First-principles data

Crystal; Space group; System; Method; Remark; VBM depth below vacuum [eV]; measured
β-silicon nitride(0001) surface; -; film thickness 7.3 Å; RPBE+D3(BJ); -; 5.88; -
Ge5S2Te3; Cm; (010) surface, 8.0 Å film; GGA-PBE; -; 4.72; -
corundum (alumina); -; (0001)-oriented surface, film thickness 4.4 Å; PBEsol+D3(BJ); -; 5.74; -
tin dioxide (SnO2); P-3m1, no. 164; sheet, thickness of 2 layers; PBE+D3(BJ); -; 8.28; SnO2 (rutile, P42/mnm): ionisation energy = 8.5 eV
scandium aluminate (ScAlO3); R3c, no. 161; (11-20)-oriented surface, film thickness 5.1 Å; vdW-DF-C09; -; 6.52; -
YCuTe2(11-20) surface; P3m1, no. 156; film thickness 8.6 Å; LDA; -; 4.73; -
ZrSn2S3Se3; Cm, no. 8; sheet, 1 ML; rev-vdW-DF2; doubtful; 6.01; -
CdGeI4; Pm, no. 6; sheet, thickness of 2 layers; LDA; -; 6.07; -
AlIn3Se4; -; Sn substituting for In (site 2 of 3) in a sheet, 1 in 9; r²SCAN; doubtful; 4.88; -
chalcopyrite copper indium diselenide(110) surface; -; film thickness 10.2 Å; GGA-PBE; -; 4.78; CuInSe2 (I-42d): ionisation energy = 5.65 eV (single crystal, (011) face, photoelectron spectroscopy)
Zn3SSe2(100) surface; Cmc2_1, no. 36; film thickness 11.7 Å; PBE+D3(BJ); -; 5.88; -
MgZnCl4; P2/m; sheet, 1 layer; HSE06@PBE; -; 8.97; -
Sb2Te2S; -; sheet; LDA; -; 5.06; -
marcasite-type OsP2; Pnnm; (010) surface, 8.8 Å film; HSE; -; 5.67; -
BiSbSeTe2; C2/m, no. 12; sheet, 1 ML; PBE0@PBE; -; 5.64; -
ordered AlP0.75As0.25(010) surface; Cm, no. 8; film thickness 3.9 Å; PBE0@PBE; -; 6.76; -
rutile TiO2; P42/mnm; (110) surface, 9.7 Å film; LDA; -; 7.74; ionisation energy = 8.2 eV ((110) face)
Y2ScAlO6; -; (11-20) film, ≈8 Å thick, O → S substitution at the outermost O sites; WC; -; 7.19; -
K2Pb2Si2O7(10-10) surface; P-3, no. 147; film thickness 14.9 Å; GGA-PBE; -; 4.70; -
ordered SnS0.5Se1.5; Cm, no. 8; sheet, thickness of 3 layers; LDA; doubtful; 6.11; -
β-Mg2P2O7; C2/m; (110) surface, 10.0 Å film; GGA-PBEsol; -; 7.39; -
LaSi2TaO8; I-4m2; (100) surface, 3.4 Å film; PW91; -; 6.56; -
ordered Mg0.5Cd0.5S(11-20) surface; R-3m, no. 166; film thickness 11.4 Å; r²SCAN; -; 5.35; -
Ba3Cd2Sb4; C2/m; (010) surface, 4.9 Å film; LDA; -; 3.49; -